Computed values

When RuPSe (P21/c) (+0.75% biaxial strain in the (001) plane) is calculated with DFT-PBEsol, the strain energy is 2.273 meV/atom and the direction-averaged in-plane stress σip (positive for tension) is 2.987 GPa. We ran DFT-PBEsol on rock-salt SrO and found that its me* is 0.50 m_0. When SrO (Fm-3m) is measured, the electron mass is 0.77 m_e (polaron, Hall mobility). We ran PET-MAD-S 1.6 (machine-learned potential) on δ-AuSn (P63/mmc) (+0.5% uniaxial strain along [0001]) and found that its mean atomic volume is 23.0 Å³ per atom. In the lab, unstrained AuSn (P63/mmc) shows a volume of 22.35 Å³/atom (diffraction). We ran AM05 on InB3AsPSb2 (P1) (remark: doubtful: it includes the strain energy of another functional's geometry) and found that its mixing enthalpy with respect to C2 InB3P2Sb2 and C2 InB3As2Sb2 is 0.884 meV/atom.